Hf6CoBi2 (P-62m) by DFT (r2SCAN) -> cell volume per atom 21.2 Å³ per atom
InBaP (#62) by DFT (r2SCAN) -> cell volume per atom 30.3 Å³ per atom
In2SnBr6 (R3) by r2SCAN+rVV10 -> cell volume per atom 32.4 Å³ per atom
La17Sc6WO36 (P1) by hybrid DFT (HSE06) -> cell volume per atom 16.1 Å³ per atom
ZrAsS (#71) by r2SCAN+rVV10 -> cell volume per atom 19.2 Å³ per atom
MgKSb (#194) by r2SCAN+rVV10 -> cell volume per atom 33.8 Å³ per atom; vs experimental value: MgKSb (P4/nmm): volume = 31.65 Å³/atom (diffraction)
Sn7TiO16 (#71), non-spin-polarized by r2SCANh -> cell volume per atom 11.8 Å³ per atom
α-lead dioxide (#60) by DFT (r2SCAN) -> cell volume per atom 13.7 Å³ per atom; vs experimental value: volume = 13.49 Å³/atom (diffraction)
HfTi3N4 (R-3m) by DFT (r2SCAN) -> cell volume per atom 10.0 Å³ per atom
Al4Co5Mn (#166) by DFT (r2SCAN) -> cell volume per atom 11.4 Å³ per atom
ZnIn2SnAs4 (I-42m) by r2SCAN+rVV10 -> cell volume per atom 26.5 Å³ per atom
Mg3Ba2Si4 (#12) by DFT (r2SCAN) -> cell volume per atom 24.9 Å³ per atom